First-principles data

In experiments on CuNbO3 (C2/m), the volume is 13.54 Å³/atom (diffraction). CuNbO3 in No. 12 was studied in DFT (PBEsol), where its volume equals 13.8 Å³/atom. CdSnSTe in Pmm2 was studied in DFT (r2SCAN), where its lowest optical phonon at the zone centre (negative if imaginary) equals -37.09 cm⁻¹. Within SCAN+rVV10, AlB2GaIn2P6 in No. 1 is found to have a calculated smallest direct gap of 1.031 eV. Y4AlGa3O12 in P-1 was studied in DFT (PBEsol) (remark: doubtful), where its hole mass (harmonic mean over directions) equals 1.152 m_e. Co4Rh in No. 87 was studied in GAM, where its volume equals 11.9 Å³/atom. Within PBEsol+D3(BJ), CsHIRb3Te in No. 44 is found to have an energy of formation of -1.03 eV/atom. Within GW (G₀W₀@r2SCAN), AgCaP in No. 194 is found to have a calculated smallest direct gap of 0.800 eV. Within MACE-MPA-0 (machine-learned potential), CrNb2 in No. 140 is found to have a bulk modulus of 174 GPa. Ge2SiSn3 in No. 44 was studied in GFN1-xTB (tight binding), where its lowest optical phonon at the zone centre (negative if imaginary) equals 37.05 cm⁻¹. AlAuSe2 in No. 166 (same cell size and shape as AuAlS2) was studied in HSE03+SOC, where its calculated band gap equals 1.30 eV. Within hybrid DFT (HSE06), Ag2Al2STe2Se in C2 is found to have a volume of 26.8 Å³/atom. MgHgZnCdTe4 in Cm (-2% biaxial strain in the (010) plane) was studied in SevenNet-l3i5 (machine-learned potential), where its lowest optical phonon at the zone centre (negative if imaginary) equals 20.68 cm⁻¹. CuPt-ordered Ga2PAs in R3m (+0.5% biaxial strain in the (0001) plane) was studied in DFT (r2SCAN), where its volume equals 21.6 Å³/atom. Within DFT (PBEsol), Ta2AsP in R3m is found to have a density of 11.84 g/cm³, a mean distance to the nearest neighbour of 2.530 Å, a lattice constant a of 3.394 Å, a lattice constant c of 19.73 Å and a mean distance from the Ta site to its 6 nearest neighbours of 2.559 Å. CGe3Sn2 in No. 156 ((10-10)-plane biaxial strain: +2.4%) was studied in hybrid DFT (HSE06), where its density of states within about 0.2 eV of the Fermi level equals 0.103 states/eV per atom, its energy relative to the unstrained cell equals 12.89 meV/atom and its mean in-plane stress, positive in tension equals 3.561 GPa. Cd2HfO4 in Cmmm was studied in DFT (PBEsol), where its mean electronic relative permittivity equals 5.303 and its long-wavelength refractive index (mean over directions) equals 2.303.